DFT results

Calculations on SnCGeSi5 (Pmm2) (+4.5% shear, axes [001] and [010]) with mBEEF yield an electronic DOS in a window of about ±0.2 eV centered on the Fermi energy of 0.058 states/eV per atom, a ΔE vs. the undeformed cell of 9.588 meV atom⁻¹ and a tangential stress of 3.509 GPa.
Calculations on LaBN2 (R-3m) (-1.5% biaxial strain in the (10-10) plane) with r²SCAN yield a (10-10) out-of-plane strain of 1.322 %.
With LDA, we obtain for Y2Ga2AlN5 (R-3m) (remark: doubtful: it includes the strain energy of another functional's geometry) a formation energy of -1.17 eV per atom.
With r²SCAN, we obtain for NbSi4GeC4 (Cm) an average distance from the Nb site to its 4 nearest neighbors of 2.176 Å.
Calculations on ordered Mg0.75Hg0.25Te (P-43m) (P = 2 GPa) with r²SCAN yield a theoretical VBM–CBM gap of 1.63 eV.
With HSE06, we obtain for GaAlNP (R3m) (P = 6 GPa) a cell volume per atom of 14.7 Å³ per atom.
With r²SCAN, we obtain for ordered Ba0.5Ca0.5SnTe2 (P2/m) a cell volume per atom of 35.7 Å³ per atom.
Measurements on unstrained LiO (P63/mmc) find an optical gap of 3.0 eV (powder, 295 K, UV/Vis diffuse reflectance). With HSE06, we obtain for hexagonal dilithium peroxide (P6_3/mmc) ((0001) in-plane biaxial strain of +1.6%, no out-of-plane cell relaxation) a theoretical minimum direct energy gap of 4.293 eV.
With LDA, we obtain for TaB (Cmcm) an electronic DOS in a window of about ±0.2 eV centered on the Fermi energy of 0.209 states/eV per atom and a mean carrier speed at the Fermi energy of 6.732 10⁵ m/s.
Calculations on Ba2AgAuAs2 (P-6m2) with PBEsol+D3(BJ) yield a theoretical VBM–CBM gap of 0.00 eV.
With HSE06, we obtain for Mg4ZnSe5 (R3m) (+1.5% uniaxial strain along [1-100]) a theoretical VBM–CBM gap of 2.91 eV.
Calculations on RbLiGeF6 (P312) with PBEsol (remark: without LO-TO splitting) yield a highest-frequency Γ mode without LO–TO splitting of 585 cm-1.
With PBEsol, we obtain for MgScCu4 (F-43m) (-2% uniaxial strain along [111]) an electronic DOS in a window of about ±0.2 eV centered on the Fermi energy of 0.530 states/eV per atom, a ΔE vs. the undeformed cell of 3.516 meV atom⁻¹ and a uniaxial normal stress (compression negative) of -3.939 GPa.
Calculations on CsPSO2 (Immm) with r²SCAN (remark: doubtful) yield an electron effective mass of 2.36 m0.
With SevenNet-l3i5+D3(BJ) (machine-learned potential), we obtain for Hg2Zn3Se4Te (R3m) (+1% biaxial strain in the (0001) plane, other dimensions held) (remark: without LO-TO splitting) a highest-frequency Γ mode without LO–TO splitting of 209 cm-1.
Calculations on ZrVCoSi2 (I-4m2) with PBEsol+DMFT yield a maximum PM-phase persistent d-shell moment of 1.208 μB and a highest instantaneous on-site magnetic moment of the d electrons of 2.154 μB.
With r²SCAN, we obtain for In4NP3 (R3m) a lowest q = 0 optical phonon frequency ν_opt (minus sign if imaginary) of 42.57 cm-1.
Calculations on LiZnBiF6 (P3) with optB88-vdW yield an electron effective mass of 0.76 m0.
Calculations on γ-TiCu (P4/nmm) (+2.4% biaxial strain in the (100) plane) with r²SCAN (remark: without LO-TO splitting) yield a highest-frequency Γ mode without LO–TO splitting of 301 cm-1.
Calculations on Ag2CuAsS4 (I-4) with HSE06 yield an electron effective mass of 0.19 m0.
With HSE06, we obtain for Hf3MoC4 (Cmmm) a bulk modulus K of 277 GPa.
With PET-MAD-S 1.6 (machine-learned potential), we obtain for BiGaO3 (R3c) a cell volume per atom of 12.1 Å³ per atom.
Calculations on TiRh2Sn (Fmmm) with PBEsol yield an electronic DOS in a window of about ±0.4 eV centered on the Fermi energy of 0.609 states/eV per atom.
Calculations on MoFe3 (I4/mmm) with PBEsol (remark: doubtful; without LO-TO splitting) yield a highest-frequency Γ mode without LO–TO splitting of 251 cm-1.